DFT results

- CaCuV4O12 [P-1], -1.5% biaxial strain in the (001) plane: GGA-PBE largest single-site spin moment (m$_{max}$) 0.587 μ_B, elastic strain energy 1.817 meV per atom, ⟨σ$_{∥}$⟩ (tension positive) -1.080 GPa
- CuAu-I-type MnPd, [100]–[001] shear strain: +1.8%: LAK largest single-site spin moment (m$_{max}$) 4.116 μ_B [measured: unstrained MnPd (CuAuI type, P4/mmm): ordered moment = 4.4 μB (for Mn, 298 K, neutron diffraction)]
- SrCo$_{3}$Ir$_{4}$O$_{12}$ (strontium cobalt iridium oxide) [Im$\bar{3}$]: r²SCAN largest single-site spin moment (m$_{max}$) 2.270 μ_B
- CsKCo$_{2}$F$_{8}$ (cesium potassium cobalt fluoride) [P4/nmm]: PBE+U largest single-site spin moment (m$_{max}$) 3.230 μ_B
- rhombohedral BiFeO$_{3}$, (0001) in-plane biaxial strain of +2.4%: GGA-PBEsol largest single-site spin moment (m$_{max}$) 3.641 μ_B, ⟨σ$_{∥}$⟩ (tension positive) 6.950 GPa [measured: unstrained BiFeO3 (R3c): ordered moment = 3.75 μB (for Fe)]
- B2 MnRh: GGA-PBE largest single-site spin moment (m$_{max}$) 3.468 μ_B, Poisson's ratio ν$_{H}$ in the Hill approximation 0.301, longitudinal sound speed in the polycrystalline material 5.646 km/s, aggregate shear-wave velocity V$_{S}$ 3.014 km/s, Θ$_{D}$ (elastic) 416.4 K [measured: MnRh (tetragonal CuAu (L1_0) type, P4/mmm): ordered moment = 2.3 μB (for Mn, 77 K, neutron diffraction)]
- WCrO$_{4}$ (tungsten chromium oxide) [Cmmm], +0.5% strain applied along the [001] axis: GGA-PBE largest single-site spin moment (m$_{max}$) 2.684 μ_B, elastic strain energy 0.190 meV per atom, σ$_{uniaxial}$ (tensile > 0) 1.029 GPa
- MnBi$_{2}$S$_{2}$Te$_{2}$, nanosheet: HSE largest single-site spin moment (m$_{max}$) 4.487 μ_B
- La-Mn-Cu compound LaMnCu$_{5}$ [Pnma]: GGA-PBE largest single-site spin moment (m$_{max}$) 3.830 μ_B
- Na$_{3}$Co$_{3}$TeO$_{8}$ [C2/m]: r²SCAN largest single-site spin moment (m$_{max}$) 2.950 μ_B
- CuRh$_{2}$O$_{4}$ (copper rhodium oxide) [Fd$\bar{3}$m], -0.75% strain applied along the [110] axis: AM05 largest single-site spin moment (m$_{max}$) 0.136 μ_B [measured: unstrained CuRh2O4 (tetragonally distorted spinel, I41/amd): ordered moment = 0.56 μB (powder, for Cu, 4 K, neutron scattering)]
- Lu$_{2}$Rh$_{2}$NiGe$_{5}$ (lutetium rhodium nickel germanide) [Ibam]: GGA-PBE largest single-site spin moment (m$_{max}$) 0.000 μ_B
- ScCr$_{4}$Sb$_{2}$ (scandium chromium antimonide) [P4$_{2}$nm]: GGA-PBE largest single-site spin moment (m$_{max}$) 0.880 μ_B
- NaLiCoF$_{4}$ (sodium lithium cobalt fluoride) [P4$_{1}$22]: r²SCAN largest single-site spin moment (m$_{max}$) 2.760 μ_B
- Mg$_{3}$MnO$_{4}$ (magnesium manganese oxide) [Pm$\bar{3}$m], (001) in-plane biaxial strain of -2%: GGA-PBEsol largest single-site spin moment (m$_{max}$) 4.221 μ_B, ⟨σ$_{∥}$⟩ (tension positive) -6.628 GPa
- Ca2MgCr2O7 [Cmc21]: PBE+U largest single-site spin moment (m$_{max}$) 2.130 μ_B